Calculated properties

[DFT (r2SCAN)] Pt2NiGa (P4/mmm), Al incorporated on the Ga sublattice, on 1 of 8 sublattice sites: electronic density of states near the Fermi level (within about 0.4 eV) = 0.527 states/eV per atom, spin polarization near the Fermi level = -46.55 %, maximum site-projected spin moment = 0.714 μB
[MACE-MPA-0 (machine-learned potential)] TiTa6Nb2(11-20) (P-3m1), 9.2-Å-thick slab: surface formation energy = 2.1 J m⁻²
[DFT-PBEsol] Sc2MnNiO6(010) (P21/c), 8.0-Å-thick slab (remark: not the ground state): magnetic moment = 0.5 Bohr magnetons per atom
[DFT (r2SCAN)] LaCuAuGe2(100) (I-4m2), 8.5-Å-thick slab: electronic density of states near the Fermi level (within about 0.2 eV) = 0.417 states/eV per atom
[hybrid DFT (HSE06)] Ca2Ag7AuP4 (Pm): computed band gap = 0.0 eV
[HISS] FeCo3 (Pm-3m) (remark: doubtful: it includes the strain energy of another functional's geometry): mixing enthalpy (reference states: Fe and Co, both in space group Fm-3m) = -602.7 meV per atom
[DFT-PBEsol] LaO (I-43m): ΔHf = -2.8 eV per atom
[DFT (r2SCAN)] Ta2VO6 (C2/m): average volume per atom = 12 Å³/atom [lab value: Ta2VO6 (P42/mnm): volume 11.05 Å³/atom (diffraction)]